DFT results

Q: What does GGA-PBE give for InScGaAlSe6 [#146]?
A: The mean atomic volume is 23.8 A^3/atom.

Task: estimate the GGA-PBEsol result for MnPtNi [#156] (on the lattice of MnFeNi).
Answer: DOS near EF (about ±0.2 eV) 1.234 states/eV per atom, mean magnitude of the group velocity on the Fermi surface 3.439 10⁵ m/s, isotropically averaged Drude plasma energy 7.142 eV, Drude ħω_p (ab-plane component) 7.726 eV, Drude ħω_p (c-axis component) 5.801 eV and orientation-averaged ρλ product 4.462 10⁻¹⁶ Ω m²

Q: What does PBE+D3(BJ) give for WReS3Se [P3m1]?
A: The E_form is -0.57 eV/atom.

In the lab, RbAgO (I4/mmm) shows a volume of 23.74 Å³/atom (diffraction).
Q: What does SevenNet-0 (machine-learned potential) give for RbAgO [#139]?
A: The mean atomic volume is 25.9 A^3/atom.

Task: estimate the PET-OMat-S (machine-learned potential) result for FePt2Mn [#47] (-3% uniaxial strain along [010], other dimensions held).
Answer: strain energy Es 18.62 meV atom⁻¹ and σ (uniaxial, tension positive) -16.12 GPa

Q: What does PET-OMAD-S (machine-learned potential) give for ordered Hf0.25Zr0.25Ti0.5N [#65] (+3% biaxial strain in the (001) plane)?
A: The strain energy Es is 27.59 meV atom⁻¹ and the average in-plane stress (tensile positive) is 13.28 GPa.

Q: What does GGA-PBEsol give for TaIrO4 [#14] (at 20 GPa) (remark: doubtful: the gap is so narrow that the bands may be inverted)?
A: The average electron effective mass is 0.99 m0.

Q: What does EAM (force field) give for Co2Ni [#8] (+1% uniaxial strain along [001])?
A: The strain energy Es is 0.445 meV atom⁻¹ and the σ (uniaxial, tension positive) is 1.209 GPa.